Simulation summary

Crystal, Symmetry, Case, measured, Theory, Remark, Result
Ca3InSn3, C2/m, -, -, r2SCAN+rVV10, -, E_f -0.7 eV per atom
MgCdO2, R-3m, -, -, DD-RSH-CAM with spin-orbit coupling, -, calculated E_gap 4.0 eV
K2Pd3S4, Fddd, -, -, DFT (r2SCAN), -, E_f -0.8 eV per atom
Y2MnOs3, P6_3/mmc, -, -, DFT (r2SCAN), -, noncollinear stabilization energy relative to the most stable collinear configuration 0.0 meV per magnetic atom; noncollinear stabilization energy with the crystal structure held fixed 0.0 meV per magnetic atom; energy lowering from the most stable planar or collinear to a non-coplanar spin structure 0.0 meV per magnetic atom; energy gain of the lowest magnetic state found (collinear or noncollinear) over the trial's own order 0.0 meV per magnetic atom; net moment per magnetic atom from an unconstrained noncollinear calculation 0.00 μ_B; μ₀M (noncollinearity allowed) 0.00 T
Ti5As3, Pnma, (100) slab, -, DFT (r2SCAN), -, surface energy 1.5 J/m²
CoNiAl2, P4/mmm, "(110) slab, slab: large", -, DFT (r2SCAN), -, r²SCAN adsorption energy of F -0.999 eV
double perovskite Ba2MnWO6, -, (111) slab, -, DFT (r2SCAN), "on (111), with the saddle 0.68 eV below the gas", ΔE‡_diss from H2O(g) (r²SCAN) 0.00 eV
LuTa3O9, P2_1, -, -, DFT (r2SCAN), -, E_f -3.3 eV per atom
ordered MgSe0.5S0.5, P-4m2, Fe at an interstitial site (Fe_i), -, "the study of a defect (r2SCAN, against HSE06's band edges)", -, "formation energy of the defect with the Fermi level at mid-gap, under growth conditions that favour it 1.80 eV; interstitial E_f at E_F = E_g/2 (elemental chemical potential) 1.80 eV"
HfTi5C5, C2/m, dilute Nb impurity, -, DFT (r2SCAN), -, solution energy of Nb relative to its pure element -0.45 eV; solution enthalpy ΔH_sol of Nb at the solid solubility limit -0.36 eV; relaxation volume of the Nb solute -3.2 Å³
Ca3SbBr3, Pm-3m, "neutral Br vacancy, Br-rich", -, r2SCAN+rVV10, -, defect formation enthalpy ΔH_f 4.4 eV
La3Ir2B2N3, I4/mmm, -, -, DFT (r2SCAN), -, volumetric mass density 9.49 g/cm^3; E_hull (compound itself excluded from the hull) 0 meV atom⁻¹; E_coh per atom 6.58 eV per atom; N(E_F) 0.26 per eV per atom
Sc2In4O9, P-3c1, -, -, GLLB-SC, -, calculated minimum direct gap minus fundamental gap from GLLB-SC 0.10 eV
Hf2Mo2C3, R-3m, -, -, DFT (r2SCAN), -, calculated E_gap 0.0 eV
TiV2C2, Immm, dilute N impurity, -, DFT (r2SCAN), -, solution energy of N on the C site -2.89 eV; E_sol(N_C) at the solubility limit 0.39 eV; volume change per N atom substituting for C -1.3 Å³
Cu2HgGeTe3S, Cm, (001) slab, -, r2SCAN+rVV10, -, surface energy 0.5 J/m²
Ca7Ag16CuSe16, Cm, -, -, HSEsol, -, net magnetization 0.0 μB/atom
PbHo5Te5, C2/m, -, -, r2SCAN+rVV10, 4f levels left out, calculated E_gap 0.0 eV
Na2Ba6Nb2O9(PO4)2, P-3m1, -, -, DFT (r2SCAN), -, E_f -3.0 eV per atom
Hg2CdTe2S, Cmc2_1, Cu at an interstitial site (Cu_i), -, "the study of a defect (r2SCAN+rVV10, against HSE06's band edges)", -, "formation energy of the defect with the Fermi level at mid-gap, under growth conditions that favour it 0.42 eV; interstitial E_f at E_F = E_g/2 (elemental chemical potential) 0.42 eV"
AgCdInS3, Cm, -, -, HSE06+D3, -, E_f -0.6 eV per atom
LaRu3B2, P6/mmm, -, -, DFT (r2SCAN), -, net magnetization 0.0 μB/atom
Ca3CoScO6, R-3c, "(11-20) slab, no spin", -, DFT (r2SCAN), -, surface energy 1.2 J/m²
KCuTe, P6_3/mmc, -, -, hybrid DFT (HSE06), -, calculated E_gap 1.6 eV
hexagonal Mn5Si3, P6_3/mcm, -, "ordered moment = 2.3 μB (for Mn, the largest of the sites' moments)", DFT (r2SCAN), -, largest site-resolved magnetic moment 3.25 μ_B; saturation magnetization 1.62 T; abs((N_↑ − N_↓)/(N_↑ + N_↓)) at E_F 8 %; energy by which FM order is favored over the best competing order 88 meV per magnetic atom
Mg2TeS, I-42d, (101) surface, -, r2SCAN+rVV10, -, surface energy 0.7 J/m²
Sb2Te2S, R-3m, -, -, r2SCAN+rVV10, -, E_f -0.2 eV per atom
pyrite-type RhTe2, -, -, volume = 22.27 Å³/atom (diffraction), DFT (PBEsol), -, volume 22 Å^3/atom
Nb4GaB, Cmcm, -, -, DFT (r2SCAN), -, incompressibility 195 GPa
Hf5Si3, P6_3/mcm, "(11-22) slab, slab: large", -, RPBE, -, RPBE adsorption energy of H -1.08 eV
loellingite FeAs2, -, -, "density = 7.48 g/cm³ (loellingite, 298 K)", DFT (r2SCAN), -, volumetric mass density 7.59 g/cm^3; E_hull (compound itself excluded from the hull) -43 meV atom⁻¹; E_coh per atom 3.60 eV per atom
Fe3CoGa, Cm, (100) slab, -, DFT (r2SCAN), -, r²SCAN adsorption energy of H -0.59 eV; r²SCAN adsorption energy of N -0.69 eV; difference in adsorption energies (H minus N) at the r²SCAN level 0.098 eV